First-principles data

rVV10 run on Cu3NbSe3Te in R3m, Sb_Te, 1 in 4 (remark: doubtful: it includes the strain energy of another functional's geometry) finished: energy of substitution = 1.28 eV
r2SCAN run on In4Sn5 in C2/m finished: shortest interatomic distance = 3.173 Å
r2SCAN+D3(BJ) run on Pd3AuP8 in R-3, O_i[0], 24-atom cell finished: DOS within ~0.4 eV of E_F = 0.305 states/eV per atom
SevenNet-l3i5 (machine-learned potential) run on Li2H4O2BrI in Pmm2, N substituting for O (site 1 of 2), 1 in 8 finished: energy of substitution = 3.73 eV
r2SCAN run on Co6Hf2ZrSi6 in Fmmm, Bi substituting for Si (site 2 of 2), 1 in 18 finished: lattice constant a = 5.276 Å, b-axis length = 9.680 Å, unit-cell edge length c = 15.82 Å, avg. dopant–NN distance (5 neighbors) = 2.471 Å, relative change in volume per atom = 2.514 %
LDA run on In2AsSb in P4/nmm finished: theoretical electronic band gap = 0.00 eV [experiment: InAs0.50Sb0.50 (alloy, zinc blende, F-43m): band gap = 0.11 eV (film, 5 K, magneto-infrared transmission)]
vdW-DF-C09 run on La2MnRh3Sb4 in P-4m2, Vac_Sb[0] (site 3 of 3), 30-atom cell finished: DOS within ~0.4 eV of E_F = 0.603 states/eV per atom, electron spin polarization in an energy window around E_F = -1.32 %, net spin magnetisation per cell = 11.38 μB, maximum atom-resolved spin moment = 3.580 μB
DD-RSH-CAM run on K3NaFe2O8 in P-3m1 finished: theoretical widest band gap in the vicinity of the Fermi level = 4.857 eV, theoretical gap between the highest occupied and lowest unoccupied levels = 4.857 eV, maximum atom-resolved spin moment = 3.086 μB
HSE06 run on IrTe5, slab cut parallel to the (010) plane, about 8 Å thick, with Se for the outermost Te finished: E_vac − E_F = 5.28 eV
HSE06 run on Rb2ZrBr6 in Fm-3m, (111) surface, 18.4 Å film finished: γ_surf = 0.04 J/m²
r2SCAN run on alpha-NaVO3 in C2/c, (001) surface, 11.1 Å film finished: E_vac − E_CBM = 3.77 eV
MACE-MPA-0 (machine-learned potential) run on Pt12AgZn3 in P4/mmm, Ag_Zn[0] (site 1 of 2), 32-atom cell, from the pure elements finished: formation enthalpy = 1.51 eV